Computed values

| formula | space group | case | method | remark | result | experimental value |
|---|---|---|---|---|---|---|
| MoW2Sn6 | C222 | - | DFT (LDA) | - | aggregate shear-wave velocity VS 2.642 km/s; Debye temperature from elastic wave velocities 329.7 K | - |
| ScIr3 | - | (111) film, about 9 Å thick, with La for the outermost Sc | DFT (r2SCAN) | - | work function φ 2.6 eV | - |
| graphite (C) | P63/mmc | neutral H interstitial (H_{i}), relative to the pure elements, supercell of 48 atoms | SevenNet-l3i5 (machine-learned potential) | doubtful: it includes the strain energy of another functional's geometry | formation energy 1.0 eV | - |
| Li3TlTe3 | Pm-3m | Sn substituting for Tl (Sn_{Tl}), substitution level 1/4 | DFT (PBEsol) | doubtful | substitution energy E_sub -0.9 eV | - |
| YNbSi4 | Amm2 | neutral Nb vacancy (V_{Nb}), cell size N_atoms = 30 | DFT (PBEsol) | - | average outward breathing displacement of the defect's nearest neighbours -0.114 Å; maximum host-atom displacement Δr_max 0.184 Å | - |
| zinc-blende CuCl | - | (110) facet, 9.4 Å thick | DFT (PBEsol) | - | ionization potential 5.3 eV | - |
| Ti3V2Si3 | P63/mcm | Cr substituting for vanadium (Cr_{V}), substitution level 1/8 | DFT (PBEsol) | - | unit-cell edge length a 7.260 Å; cell length c 4.877 Å; mean dopant–neighbour distance over the 8 closest atoms 2.484 Å; volumetric strain based on volume per atom -0.624 % | - |
| Th2S3-type Ti2O3 | Pnma | (100) facet, 15.8 Å thick | DFT (PBE) | - | work function φ 4.7 eV | Ti2O3 (R-3c): work function 3.9 eV (single crystal, (10-12) face, UHV cleaved) |
| Ti2CoCuSb2 | R3m | (11-20) facet, 8.4 Å thick | DFT (PBEsol) | - | work function φ 4.4 eV | - |
| SnSiO4 | Cmmm | - | DFT (PBE) | - | computed bandgap energy 2.2 eV | - |
| Mg2GaAl3O8 | P1 | Ge substituting for Al (site 3 of 3), 1 in 6 | DFT (r2SCAN) | - | unit-cell edge length a 3.140 Å; length of lattice vector b 5.446 Å; cell length c 8.574 Å; mean dopant–neighbour distance over the 6 closest atoms 2.162 Å; volumetric strain based on volume per atom 2.533 % | - |
| Zr2GeSiS2 | P-4m2 | neutral Ge interstitial (Ge_{i}), relative to the pure elements, supercell of 24 atoms | DFT (PBE) | doubtful: it includes the strain energy of another functional's geometry | formation energy 6.9 eV | - |
| TiCrSb2 | P-3m1 | (10-10) facet, 14.0 Å thick | PET-OMat-S (machine-learned potential) | - | surface formation energy 0.9 J/m2 | - |
| Pt2Mo-type VNi2 | - | (010) facet, 3.5 Å thick | DFT (PBEsol) | - | mean nearest-neighbour (NN) spacing 2.382 Å; extent of the slab's atomic coordinates along the surface normal 1.726 Å; separation of the closest pair of atoms 2.382 Å | - |
| CdZn3O4 | Pm | - | AM05 | - | volume 13 Å3/atom | - |
| MoSiC2 | P3m1 | B substituting for C (B_{C}) (site 4 of 6), substitution level 1/24 | DFT (PBEsol) | - | density of states N(E) averaged over approximately EF ± 0.4 eV 0.453 states/eV per atom | - |
| Hg2Zn3S3Se2 | Cm | - | DFT (PBE) | - | computed bandgap energy 0.0 eV | - |
| Zr3Ti10Mo2N15 | C2/m | distant dopant pair | r2SCAN+SOC | doubtful: it includes the strain energy of another functional's geometry | E(pair) − E(isolated defects) -0.001 eV | - |
| W3MoS8 | P-6m2 | neutral Mo interstitial (Mo_{i}), relative to the pure elements, supercell of 48 atoms | PBE+D3(BJ) | - | formation energy 2.9 eV | - |
| MgAl | R-3m | (10-10) surface, 6.1 Å film | DFT (PBEsol) | doubtful | density of states N(E) averaged over approximately EF ± 0.2 eV 0.554 states/eV per atom | - |
| delafossite PdCoO2 | - | (11-20) facet, 7.0 Å thick | DFT (PBEsol) | - | mean nearest-neighbour (NN) spacing 1.877 Å; extent of the slab's atomic coordinates along the surface normal 5.585 Å; separation of the closest pair of atoms 1.825 Å | - |
| MnZnBr4 | P2/m | nanosheet, layer count 2 | rev-vdW-DF2 | - | ionization potential 6.1 eV | - |
| α-GeSe | Pnma | nanosheet, layer count 3 | HSE06@PBE | - | computed bandgap energy 1.4 eV | GeSe (Pnma): band gap 1.26 eV (nanostructure, 4 layers, diffuse reflectance) |
| RuCu2Al6 | P-3m1 | - | PET-MAD-S 1.6 (machine-learned potential) | - | volume 16 Å3/atom | - |
| Be3MgO4 | I-42m | - | AM05 | - | computed largest eigenvalue gap in the neighborhood of the Fermi level 5.874 eV; computed E_LUMO − E_HOMO 5.874 eV | - |
| Pt2GeSi | Pmn21 | (100) facet, 7.3 Å thick | DFT (PBE) | - | work function φ 4.8 eV | - |
| fluorite-type SrCl2 | Fm-3m | (111) facet, 8.0 Å thick | PBE+D4 | - | electron affinity 2.0 eV | - |
| WMoSe4 | Pmma | nanosheet, layer count 2 | PBE+D3(BJ) | - | energy of cleavage 0.6 J/m2 | - |
| TiMoCo | Ima2 | (010) facet, 5.8 Å thick | DFT (PBEsol) | - | density of states N(E) averaged over approximately EF ± 0.2 eV 1.533 states/eV per atom | - |
| AlVO4 | I-4m2 | (100) facet, 5.5 Å thick | DFT (PBE) | - | ionization potential 7.4 eV | - |
| trigonal GeSb4Te7 | - | neutral antisite Ge on the Te sublattice (Ge_{Te}) (site 4 of 4), relative to the pure elements, supercell of 36 atoms | DFT (LDA) | - | formation energy 1.5 eV | - |
| Sn4S7Se | P3m1 | Cl substituting for S (Cl_{S}) (site 7 of 7), substitution level 1/21 | PET-OMAD-S+D3(BJ) (machine-learned potential) | - | substitution energy E_sub -0.4 eV | - |